Simulation summary

In7PAs6 [R3m], -2% uniaxial strain along [11-20]; HSE06; volume: 28 Å³/atom
Ba3SrPt4Ni4 [Pmm2]; r²SCAN; volume: 19 Å³/atom
Zn2SSe [P3m1], at 1 GPa; PET-MAD-S 1.6+D3(BJ) (machine-learned potential); volume: 21 Å³/atom
CsRbKAt3 [C2/m]; optB88-vdW; volume: 54 Å³/atom
Au2SnSb [R-3m], (11-20) in-plane biaxial strain of +1.5%; HSE12s; volume: 23 Å³/atom
sphalerite (ZnS), (111) in-plane biaxial strain of -3%; PET-MAD-S 1.6 (machine-learned potential); volume: 19 Å³/atom; vs measured: unstrained ZnS (F-43m): volume 20.51 Å³/atom (diffraction)
CsYIn2I6 [R3]; LDA; volume: 44 Å³/atom
Sn2Ge3SiN8 [R3m], +1.5% [0001] uniaxial strain; PET-OMat-S (machine-learned potential); volume: 11 Å³/atom